Calculated properties

Crystal  Space group  System  Method  Result  experiment
rhombohedral Na$_4$CuAs$_2$  #166  -  DFT-PBE  calculated band gap 0.00 eV  -
orthorhombic Cs$_2$Pt$_3$As$_4$  #69  -  DFT-r2SCAN  calculated density 6.66 g/cm3; ΔE vs. competing phases 186 meV per atom; E$_{coh}$ per atom 3.77 eV/atom; DOS at E$_F$ 0.47 per eV per atom  -
orthorhombic BaSrFe$_4$O$_8$  #36  -  DFT-r2SCAN  V/N 14.6 Å³ per atom  BaSrFe4O8 (P-31m): volume 14.62 Å³/atom (diffraction)
monoclinic Nb$_2$Br$_5$Cl$_3$  #9  -  r²SCAN+D4  V/N 27.6 Å³ per atom  -
CsGeCl3  P212121  -  r²SCAN+rVV10  V/N 31.2 Å³ per atom  -
triclinic HfNbI$_5$  #2  -  DFT-HSE06  calculated lowest direct bandgap 1.79 eV  -
monoclinic Be$_2$(PO$_4$)F  #9  -  DFT-r2SCAN  calculated density 2.71 g/cm3; E$_{coh}$ per atom 5.73 eV/atom  -
CuPt-type InAlP$_2$  -  -  r²SCANh  E$_{form}$ -0.56 eV/atom  -
Sr2Ca2Ni3C5  C2/m  -  DFT-r2SCAN  calculated density 4.08 g/cm3; ΔE vs. competing phases -11 meV per atom; E$_{coh}$ per atom 5.22 eV/atom; DOS at E$_F$ 0.21 per eV per atom  -
monoclinic LiAg$_2$SbS$_3$  #9  gap: HSE06, wavelength: 589, thickness: 500  an independent-particle absorption spectrum (r²SCAN+rVV10, shifted to HSE06's gap)  calculated offset of the absorption edge above E$_g$ 0.46 eV; variation of the optical absorption onset with polarisation 0.23 eV; absorption coefficient at 589 nm 0.00 per μm; photovoltaic efficiency limit for an absorber thickness of 500 nm 7.4 %; real refractive index (589 nm) 2.93; birefringence at 589 nm 0.227  -
AgLaPdO4  C2/c  -  DFT-PBE  E$_{form}$ -1.47 eV/atom  -
rhombohedral Sc$_2$SbAsO$_6$  #146  -  rev-vdW-DF2  V/N 15.5 Å³ per atom  -